DFT results

We ran HSE06 on Ga₄TiO₈ (gallium titanium oxide) (space group C2/m) (at 6 GPa) and found that its calculated E_gap is 4.40 eV.

We ran HSE06 on C4 Mo1 Si1 W2 (space group P3m1) (-1% biaxial strain in the (0001) plane) and found that its calculated E_gap is 0.00 eV.

When BiCrCl6 (space group C2) (spins 120° spiral) is calculated with LDA+U, the calculated E_gap is 1.69 eV.

We ran MS0 on Zr₃AlN (zirconium aluminum nitride) (space group Cmcm) (+1.5% uniaxial strain along [001]) and found that its calculated E_gap is 0.00 eV.

We ran M05 on Bi1 Cu2 La1 O2 Te2 (space group Cmm2) and found that its calculated E_gap is 2.04 eV.

When Al6 B1 N8 Sc1 (space group P3m1) is calculated with HISS+SOC, the calculated E_gap is 4.44 eV.

We ran HSE06+D3(BJ) on C₄H₆O₂Se₂ (space group P1̄) and found that its calculated E_gap is 2.79 eV.

When Mg₂HgZn₂Se₅ (magnesium mercury zinc selenide) (space group R3m) is calculated with AK13, the calculated E_gap is 1.77 eV.

When HgZn5Te6 (space group P3m1) is calculated with PBEsol, the calculated E_gap is 0.46 eV.

When C₇H₃F₂N (space group P2₁/m) (at 6 GPa) is calculated with PBEsol0, the calculated E_gap is 4.76 eV.

We ran HSE03 on the Ag-Pd compound Ag₅Pd₃ (space group P2/m) (on the lattice of Ag5Cu3) and found that its calculated E_gap is 0.00 eV.

When O9 Si4 Sr1 (space group P6̄c2) (on the lattice of BaSi4O9) is calculated with M05-2X, the calculated E_gap is 9.03 eV.

We ran WC on CdAs₂ (cadmium arsenide) (space group I4₁22) and found that its calculated E_gap is 0.31 eV. Experimentally, it has a band gap of 1.0 eV (tetragonal).

When the Nb-Ir-Ga compound NbIrGa₅ (space group P4/mmm) (at 15 GPa) is calculated with rev-vdW-DF2, the calculated E_gap is 0.00 eV.

We ran HSE06 on O6 P2 W1 (space group C2/m) and found that its calculated E_gap is 2.39 eV.

When alpha-Sr2VO4 (space group I4/mmm) (-1.5% biaxial strain in the (001) plane) is calculated with mBEEF, the calculated E_gap is 0.00 eV. As measured, Sr2VO4 (I4/mmm) has a band gap of 0.2 eV (film, optical conductivity).

We ran r²SCAN on WFeCo6 (space group I4/mmm) (on the lattice of WFeIr6) and found that its calculated E_gap is 0.00 eV.

We ran PBEsol on CrMg6 (space group Fm-3m) (remark: not the ground state) and found that its calculated E_gap is 0.00 eV.

When C₄H₆N₂S₄ (space group P1̄) (at 1 GPa) is calculated with LC-ωPBE, the calculated E_gap is 6.73 eV.

When Cd₄SnS₅ (cadmium tin sulfide) (space group I4/mmm) is calculated with rMGGAC, the calculated E_gap is 0.00 eV.

We ran HSE06 on Mg2BeZn2Te5 (space group I-4m2) and found that its calculated E_gap is 2.74 eV.

When Zr₂WTi₂C₅ (zirconium tungsten titanium carbide) (space group R3̄m) (at 8 GPa) is calculated with HSE06, the calculated E_gap is 0.00 eV.

When CoSnO₃ (cobalt tin oxide) (space group R3̄) is calculated with HSE06, the calculated E_gap is 2.76 eV.

When Mo3WTe8 (space group Imm2) is calculated with r2SCAN+rVV10, the calculated E_gap is 0.89 eV.

When TaVMo (space group Imma) (+3.6% shear strain between [010] and [001]) is calculated with HSE06, the calculated E_gap is 0.00 eV.

When Li2MgY3S6 (space group C2/m) (+2.25% shear strain between [001] and [010]) is calculated with HSEsol, the calculated E_gap is 0.00 eV.

When 4H-ZnS (space group P63mc) (+1% biaxial strain in the (11-20) plane, other dimensions held) is calculated with evGW@r2SCAN, the calculated E_gap is 3.86 eV. In experiments on unstrained ZnS (4H, P63mc), the band gap is 3.85 eV.

We ran HSE06 on As2 Mg2 O7 (space group C2/m) (on the lattice of Mg2Ta2O7) and found that its calculated E_gap is 4.30 eV.

When C₁₄H₁₀In₂Cl₄O₄ (space group P1̄) is calculated with rVV10 (remark: doubtful: it relaxed to a cell whose proportions differ from the given one's by over 8%), the calculated E_gap is 2.92 eV.

We ran M08-HX on Li2TiF6 (space group P42/mnm) (at 6 GPa) and found that its calculated E_gap is 10.84 eV.

We ran OFR2 on the Co-Rh-Pt-Ni compound CoRhPtNi (space group Pmmm) and found that its calculated E_gap is 0.00 eV.

When C₇H₇BrN₂O (space group P1̄) is calculated with RS-DDH, the calculated E_gap is 4.82 eV.